Compound  Symmetry  System  Functional  Remark  Mean atomic volume [Å³/atom]  observed
RbScS2  #194  -  TM  -  24  RbScS2 (R-3m): volume 23.98 Å³/atom (293 K, diffraction)
La2In2TeSe3  Pm  -  TPSSh  -  28  -
HfTi5N6  #187  -  r²SCAN+SOC  -  10  -
TeS  P1  -  optPBE-vdW  -  30  -
Li3Sn  #225  at 3 GPa  DFT (LDA)  -  15  -
t-LaVO4  -  -  optB88-vdW  -  15  LaVO4 (P21/c): volume 13.90 Å³/atom (293 K, diffraction)
ZnPSeS2  #12  -  r²SCAN+D3(BJ)  -  21  -
B3N2P  #119  +1.5% uniaxial strain along [100]  AM05  -  8  -
Hf2Si  I4/mcm  -  HSEsol  -  18  -
In2Bi2Se5  #164  -  HSE06+D3(BJ)  -  26  -
Na3HgF6  R3  -  BEEF-vdW  -  16  -
HfAgCuIn  #216  -  DFT (PBEsol)  -  17  -
RuRh2Al3  #123  -  MS-PBEl  -  13  -
CdZnSnSe4  #82  -  r²SCAN+rVV10  -  27  -
KLuS2  #164  -  mBEEF  -  25  KLuS2 (R-3m): volume 24.61 Å³/atom (301 K, diffraction)
Mn2FeIn  #123  -  DFT (r2SCAN)  doubtful: it relaxed to a cell whose proportions differ from the given one's by over 8%  16  -
CaAg2Se2  #164  -  vdW-DF2  -  26  -
Hf4NbMoC6  #12  -  DFT (r2SCAN)  -  12  -
Ag2CdSiSeTe3  #8  -2.4% biaxial strain in the (100) plane  PET-OMat-S (machine-learned potential)  -  30  -
Ag2CdGeSe2S2  P1  -  DFT (PBEsol)  -  24  -
Ti2Ru  #139  -  r²SCAN+rVV10  -  15  -
NiAl4  R-3m  -  DFT (PBEsol)  -  15  -
BaMg2AgIn  #107  -  HISS+SOC  -  29  -
β-Cu2HgI4  I-42m  -  DFT (r2SCAN)  -  33  volume 32.45 Å³/atom (diffraction)
Ga2Al3PBi4  #160  -  hybrid DFT (HSE06)  -  29  -
ZrV3C4  #25  -  hybrid DFT (HSE06)  -  12  -
wurtzite CdO  #186  -1% uniaxial strain along [1-100]  DFT (r2SCAN)  -  16  unstrained CdO (Fm-3m): volume 12.94 Å³/atom (diffraction)
Ge2O3  #148  -  rVV10  -  14  -
Pd2MgCu3  #123  -  DFT (PBEsol)  -  14  -
LaYCu2S4  #164  -  DFT (PBEsol)  -  27  -
WC-type ZrSe  P-6m2  -  r²SCAN+SOC  -  20  -
CdZn5STe3Se2  #8  -  DFT (PBEsol)  -  25  -